Q: What does PBEsol give for Ir3Cr (P63/mmc) (under uniaxial strain of +0.75% in the [0001] direction)?
A: The electronic density of states near the Fermi level (within about 0.2 eV) is 0.793 states/eV per atom, the spin polarization near the Fermi level is 26.15 %, the maximum local spin moment is 0.697 μ_B, the magnetocrystalline anisotropy energy (MAE, easy axis positive) is -0.093 meV/atom, the volumetric magnetocrystalline anisotropy Kmc (positive for easy axis, negative for easy plane) is -1.108 MJ/m³ and the mL (most magnetic element) is 0.051 μ_B.

Q: What does PBEsol give for In2Ni3Pd2 (C2/m)?
A: The Debye temperature from elastic constants is 279.6 K.

Task: estimate the HSE06 result for Au3Ag4In2 (C2/m).
Answer: formation energy from the elements -0.13 eV/atom

Q: What does PBEsol give for Pr2Fe2O3Se2 (I4/mmm)?
A: The formation energy from the elements is -1.91 eV/atom.

Task: estimate the PBEsol result for Ga3Al2N3As2 (C2) (+1.5% (001) biaxial strain).
Answer: mean atomic volume 14.9 A^3/atom

Q: What does HSE06@PBE give for stishovite (silicon dioxide) (P42/mnm)?
A: The calculated VBM–CBM gap is 7.52 eV.
As measured, SiO2 (P42/mnm) has an optical gap of 8.75 eV (single crystal, 290 K, optical absorption threshold).

Q: What does HSEsol give for Ir2Ti4Si3Ge (Amm2)?
A: The electronic density of states near the Fermi level (within about 0.2 eV) is 0.315 states/eV per atom.

Q: What does r²SCAN give for Ga4AgCu3Pt8 (Immm) (under 10 GPa)?
A: The electronic density of states near the Fermi level (within about 0.4 eV) is 0.238 states/eV per atom.